Simulation summary

1. MgSnSe2 (Pm): PBEsol crystal density 4.541 g/cc, average nearest-neighbor distance ⟨dNN⟩ 2.618 Å, lattice constant a 4.078 Å, lattice parameter b 4.337 Å, unit-cell parameter c 6.519 Å, β (conventional cell) 107.3 °
2. rock-salt ZnS (Fm-3m): r2SCAN V/N 16 Å³/atom; vs observed: ZnS (8-layer polytype, P63mc): volume 19.71 Å³/atom (diffraction)
3. HgMgS2 (P63mc): PBEsol crystal density 5.000 g/cc, average nearest-neighbor distance ⟨dNN⟩ 2.477 Å, lattice constant a 4.092 Å, unit-cell parameter c 13.24 Å, average distance from Mg to its 4 nearest neighbors 2.462 Å
4. Ta6SnSb (Pm-3), 1:1 superlattice: LDA crystal density 15.47 g/cc, average nearest-neighbor distance ⟨dNN⟩ 2.678 Å, lattice constant a 5.221 Å, average distance from Sn to its 12 nearest neighbors 2.921 Å, average distance from Sb to its 12 nearest neighbors 2.916 Å
5. ScNb (P-3m1), 2:2 superlattice: PBE crystal density 5.509 g/cc, average nearest-neighbor distance ⟨dNN⟩ 3.029 Å, lattice constant a 3.071 Å, unit-cell parameter c 10.18 Å, average distance from Sc to its 12 nearest neighbors 3.123 Å, average distance from Nb to its 12 nearest neighbors 3.050 Å
6. HfZrSiGeO8 (P2), 2:2 superlattice: r2SCAN (remark: doubtful) electron band mass 2.61 m_e
7. Al3Ga3P2As2Sb2 (Pm), 1:1 superlattice: PBEsol average distance from Ga to its 4 nearest neighbors 2.496 Å, average distance from Al to its 4 nearest neighbors 2.498 Å
8. Ga2TeSe, ultrathin sheet: HSE06@PBE calculated lowest direct bandgap 1.927 eV